Q: What does r2SCAN give for CdIn2SiAs4 (No. 121)?
A: The computed widest gap near the Fermi level is 0.601 eV and the computed gap between filled and empty levels is 0.601 eV.

Task: estimate the HSE06 result for In6AlSb7 (No. 119).
Answer: computed widest gap near the Fermi level 0.506 eV and computed gap between filled and empty levels 0.506 eV

Q: What does HSE06 give for a V(Zr)^0 center (5-fold site) in Zr2N2O (No. 12) (30-atom cell) (remark: doubtful)?
A: The computed widest gap near the Fermi level is 1.342 eV.

Q: What does HSE06 give for a Ge(Ga) center (site 1 of 6) in Ga6PAs4Sb (No. 8) (1 in 18)?
A: The computed widest gap near the Fermi level is 0.818 eV and the computed gap between filled and empty levels is 0.000 eV.

Q: What does HSE06+D3(BJ) give for a V(Te)^0 center (site 1 of 2) in In3GaTe2Se2 (No. 160) (32-atom cell)?
A: The computed widest gap near the Fermi level is 0.714 eV and the computed gap between filled and empty levels is 0.714 eV.

Q: What does WC give for an I(S) center (site 3 of 3) in Cu2SiS3 (No. 43) (1 in 12) (remark: doubtful)?
A: The computed widest gap near the Fermi level is 0.419 eV.
Measurements on undoped Cu2SiS3 (Cc) find a band gap of 2.56 eV (powder).

Q: What does r2SCAN give for a neutral Ag vacancy (site 2 of 2) in LiAg2BiCl6 (R3) (30-atom cell)?
A: The computed widest gap near the Fermi level is 3.182 eV and the computed gap between filled and empty levels is 0.000 eV.

Q: What does LDA give for P substituting for S (site 5 of 5) in Cd3Zn2S5 (R3m) (20% P)?
A: The computed widest gap near the Fermi level is 0.314 eV and the computed gap between filled and empty levels is 0.000 eV.

Task: estimate the HSE06 result for MgGeNb2O8 (No. 8).
Answer: computed widest gap near the Fermi level 4.818 eV and computed gap between filled and empty levels 4.818 eV

Q: What does HISS give for Cu4MnSi2S7 (No. 1)?
A: The computed widest gap near the Fermi level is 2.943 eV, the computed gap between filled and empty levels is 2.943 eV and the largest spin moment on one atom is 4.477 μB.

Q: What does r2SCAN give for a V(Te)^0 center (site 3 of 4) in ordered Hg0.25Zn0.75Te (No. 6) (32-atom cell)?
A: The computed widest gap near the Fermi level is 1.247 eV and the computed gap between filled and empty levels is 1.247 eV.

Task: estimate the HSEsol result for CaHfN2 (R-3m).
Answer: computed widest gap near the Fermi level 1.321 eV and computed gap between filled and empty levels 1.321 eV